* BiBS3O12 (space group C2/c): r²SCAN average electron effective mass 5.00 m_e
* Na2CeBr6 (space group R-3): r2SCAN+rVV10 elastic stiffness C15 -2.0 GPa
* La2Ni9Al (space group Cmmm): r²SCAN E_form -0.32 eV/atom; vs lab value: LaNi4.5Al0.5 (alloy, P6/mmm): formation enthalpy = -191.8 kJ/mol (298.15 K, solution calorimetry in HCl)
* CaCo12B6 (space group R-3m): r²SCAN mean atomic volume 9.8 A^3/atom
* ScSeS (space group P-1): r²SCAN energy spacing of the two uppermost valence bands 0.49 eV
* Cu5Au6Zn (space group Immm): r²SCAN copper 3d occupation number per atom 9.8, normalized first moment of the occupied Cu 3d projected density of states about E_F -2.56 eV, gold 5d occupation number per atom 9.8, normalized first moment of the occupied Au 5d projected density of states about E_F -4.92 eV, zinc 3d occupation number per atom 10, normalized first moment of the occupied Zn 3d projected density of states about E_F -7.84 eV
* Sc5Ga2Sb2 (space group Cmce): r²SCAN V_zz(Ga) 4.82 ×10²¹ V/m², asymmetry parameter of the electric field gradient at Ga 0.03, magnitude of the Ga quadrupole coupling constant 19.9 MHz, highest zero-field quadrupole resonance frequency of the Ga nuclei 9.97 MHz, V_zz(Sb) 1.77 ×10²¹ V/m², asymmetry parameter of the electric field gradient at Sb 0.94
* Y6Ge2SbTe3 (space group C2/m): r2SCAN+rVV10 average Bader charge of Y 1.73 e, average Bader charge of Ge -2.15 e, average Bader charge of Sb -1.80 e, average Bader charge of Te -1.43 e
* CuMnCl6 (space group C2/m): r2SCAN+U+rVV10 shifted to the HSE06 gap refractive index n at 15° from [100] (λ = 589 nm) 2.34, refractive index n_b at 589 nm 2.37, refractive index (589 nm, 23° from c) 2.83
* Sr3Pd6In2 (space group Im-3m): r²SCAN L* (CIELAB colour) 76, a* 5, b* value 8, CIELAB chroma C* 10
* Mg14TiCu (space group P-6m2): r²SCAN titanium 3d occupation number per atom 3.3, normalized first moment of the occupied Ti 3d projected density of states about E_F -0.84 eV, copper 3d occupation number per atom 9.9, normalized first moment of the occupied Cu 3d projected density of states about E_F -2.80 eV
* Sr6Ca2Mg (space group P4_2/mnm): r²SCAN average Bader charge of Sr 0.76 e, average Bader charge of Ca -1.28 e, average Bader charge of Mg -1.99 e
* Ba2NAt (space group R-3m): r2SCAN+rVV10 magnitude of the N quadrupole coupling constant 0.405 MHz, highest zero-field quadrupole resonance frequency of the N nuclei 0.303 MHz, V_zz(At) 34.3 ×10²¹ V/m², asymmetry parameter of the electric field gradient at At 0.00
* Hf3Cu4Si2 (space group P-62m): r²SCAN density of states at the Fermi level 0.33 per eV per atom
* Sr3CaPtO6 (space group R-3c): r²SCAN energy spacing of the two uppermost valence bands 0.18 eV
* Fr2Li2SiO4 (space group P-1): r²SCAN m*_DOS (electrons) 0.40 m_e, electron effective density of states (Nc) at 300 K 6.2e+18 cm⁻³, energy separation to the next conduction band 1.27 eV, hole effective mass 5.0 m_e, effective hole mass for density of states calculations 5.1 m_e, effective density of states at the valence band edge at 300 K 2.9e+20 cm⁻³